First-principles data

Compound; Symmetry; Case; Theory; Remark; Result; measured
CuRu₉Fe₂; P4/mmm; -; PBEsol+DMFT; -; "largest persistent d-electron local moment in the paramagnet 0.649 μB; max. instantaneous d moment 1.993 μB; QP mass enhancement 1.403"; -
Fe4PtMn4; I4/mmm; -; r²SCAN; -; cell volume per atom 14.0 Å³ per atom; -
A15 RuCr₃; -; -; HSE; -; bulk elastic modulus 292 GPa; -
CrCuTe₂; R3̄m; at 6 GPa; HSE; doubtful: it relaxed to a cell whose proportions differ from the given one's by over 8%; "N(E) within ~0.2 eV of EF 0.053 states/eV per atom; spin polarization ratio near the Fermi energy 95.73 %; maximum local spin moment 3.223 μB"; -
ZnRh₅Co₄; P4/mmm; -; PET-OMat-S (machine-learned potential); -; cell volume per atom 12.9 Å³ per atom; -
C2H6Mg; P21/c; -; PET-OMAD-S+D3(BJ) (machine-learned potential); -; cell volume per atom 7.9 Å³ per atom; -
cubic perovskite YbKF₃; -; -; SevenNet-l3i5 (machine-learned potential); -; "speed of sound (longitudinal, polycrystalline) 4.274 km s⁻¹; shear sound speed (polycrystalline) 2.387 km s⁻¹; ΘD (elastic) 306.4 K"; -
OsCsF₆; R3̄m; +0.5% strain applied along the [11̄00] axis; rVV10; -; net magnetization 0.38 μ_B/atom; -
Sc₂OS₂; P4/nmm; -; r²SCAN+D3(BJ); -; bulk elastic modulus 98 GPa; -
Hf₅P₄; I4/m; -; BEEF-vdW; -; E_form -0.95 eV atom⁻¹; -
TaLaSrBaO₆; Cm; +3% strain applied along the [001] axis; HSE06+BSE; doubtful; "ground-state direct-exciton binding energy 0.684 eV; RI at 589 nm (incl. excitons) 2.168"; -
Sc2CuGa2; Amm2; -; MACE-MPA-0 (machine-learned potential); -; "G_Hill 47.63 GPa; Young's modulus (Voigt–Reuss–Hill average) 119.2 GPa; Poisson's ratio from the Hill-averaged bulk and shear moduli 0.252; speed of sound (longitudinal, polycrystalline) 5.099 km s⁻¹; shear sound speed (polycrystalline) 2.938 km s⁻¹; ΘD (elastic) 373.2 K"; -
CdSiSbAs; I2₁2₁2₁; -; r²SCAN; -; cell volume per atom 27.1 Å³ per atom; -
NiPt₂Fe; P2/m; -; LDA; -; cell volume per atom 12.9 Å³ per atom; -
Zr5Zn4Al; P4/mmm; -; HSE; doubtful: it relaxed to a cell whose proportions differ from the given one's by over 8%; computed bandgap energy 0.00 eV; -
ε-Ag3Sn; Pmmn; +1% biaxial strain in the (100) plane; HSE; -; "N(E) within ~0.2 eV of EF 0.237 states/eV per atom; strain energy 1.591 meV atom⁻¹; average in-plane normal stress (+ tensile, − compressive) 1.239 GPa"; -
Co₅Ir₂Pt₃; P3m1; +2.25% (0001) biaxial strain, out-of-plane dimension fixed; r²SCAN; -; net magnetization 1.17 μ_B/atom; -
CoOs₄Hf₅; P4/mmm; ε_biax = -3% in the (001) plane; GGA-PBEsol; doubtful; "N(E) within ~0.2 eV of EF 0.382 states/eV per atom; spin polarization ratio near the Fermi energy 23.30 %; maximum local spin moment 0.932 μB; strain energy 35.18 meV atom⁻¹"; -
SnSi5C6; P-4m2; -; r²SCAN; -; "cell length a 3.154 Å; unit cell dimension c 13.47 Å; crystallographic density Dx 4.104 g/cc; avg. NN distance rNN 1.917 Å"; -
FeB; P6̄m2; +1.5% strain applied along the [11̄00] axis; r²SCAN+rVV10; -; cell volume per atom 8.0 Å³ per atom; unstrained FeB (Pnma): volume 8.23 Å³/atom (300 K, diffraction)
BiY₂Te; Imma; -; WC; -; N(E) within ~0.4 eV of EF 0.419 states/eV per atom; -
PtZnF₆; P3̄1c; -; GGA-PBEsol; -; cell volume per atom 12.2 Å³ per atom; PtZnF6 (R-3): volume 12.37 Å³/atom (diffraction)
Sn₂Cd₂Se₃Te; P4mm; -; PET-OMAD-S (machine-learned potential); without LO-TO splitting; highest-frequency Γ mode without LO–TO splitting 143 cm⁻¹; -
PtHf₃S₂Se₆; P2/m; -; HSE06+D3; -; cell volume per atom 23.9 Å³ per atom; -